At the optB86b-vdW level, Be₂(NO₂)F₅ [#5] shows a formation energy of -2.23 eV atom⁻¹.

At the r²SCAN+rVV10 level, LuAgMgCl₆ [#149] shows a formation energy of -2.04 eV atom⁻¹.

At the r2SCAN meta-GGA level, SrCu₂S₂ [#164] shows a formation energy of -1.08 eV atom⁻¹.

At the r2SCAN meta-GGA level, α-TeO₂ shows a formation energy of -1.06 eV atom⁻¹. As measured, TeO2 (P41212) has a formation enthalpy of -77.1 kcal/mol (298 K).

According to optB86b-vdW, SiI₂ [#62] has a formation energy of -0.26 eV atom⁻¹.

According to r²SCAN+rVV10, elpasolite Cs₂NaLaCl₆ [#225] has a formation energy of -2.53 eV atom⁻¹. In the lab, Cs2NaLaCl6 (Fm-3m) shows a formation enthalpy of -2391 kJ/mol (ideal cryolite (elpasolite), cubic, single crystal, 298 K, solution calorimetry with thermochemical cycle).

At the r2SCAN meta-GGA level, Th₂CN [#141] shows a formation energy of -1.10 eV atom⁻¹.

At the r2SCAN meta-GGA level, SnWO₄ [#7] shows a formation energy of -1.98 eV atom⁻¹. In experiments on SnWO4 (phase not stated), the formation enthalpy is -1163 kJ/mol (298 K).

According to r2SCAN meta-GGA, RbNa₂Mg₂Sb₄ [#129] has a formation energy of -0.52 eV atom⁻¹.

According to r2SCAN meta-GGA, CaGa₂S₄ [#70] has a formation energy of -1.32 eV atom⁻¹.

At the vdW-DF3-opt2 level, 1T-NbTe2 [P-3m1] shows a formation energy of -0.42 eV atom⁻¹.

According to r2SCAN meta-GGA, Ba2Pd [R-3m] has a formation energy of -0.45 eV atom⁻¹.

According to r2SCAN meta-GGA, half-Heusler LiCdSb has a formation energy of -0.40 eV atom⁻¹.

According to r²SCAN+rVV10, Ba₂GeI₆ [#157] has a formation energy of -1.46 eV atom⁻¹.

According to r²SCAN+rVV10, NaPS₃ [#161] has a formation energy of -0.62 eV atom⁻¹.

At the r2SCAN meta-GGA level, cubic perovskite BaBiO₃ shows a formation energy of -1.97 eV atom⁻¹.

According to r2SCAN meta-GGA, NaAgY2S4 [R-3m] has a formation energy of -1.84 eV atom⁻¹.

At the PBE0 level, CaCl2F8 [P4/mcc] shows a formation energy of -1.45 eV atom⁻¹.

At the r2SCAN meta-GGA level, Al3BS6 [C2] shows a formation energy of -0.97 eV atom⁻¹.

According to r2SCAN meta-GGA, Sr2HfSnO6 [P21/c] has a formation energy of -3.07 eV atom⁻¹.

At the r²SCAN+rVV10 level, SbAsO₃ [#33] shows a formation energy of -1.37 eV atom⁻¹.

At the r2SCAN meta-GGA level, RbZnVO₄ [#33] shows a formation energy of -2.31 eV atom⁻¹.

According to DFT (PBEsol), Tl₂LaICl₄ [#123] has a formation energy of -1.62 eV atom⁻¹.

According to r2SCAN meta-GGA, Th₆Pd₅Au₃ [#146] has a formation energy of -0.79 eV atom⁻¹.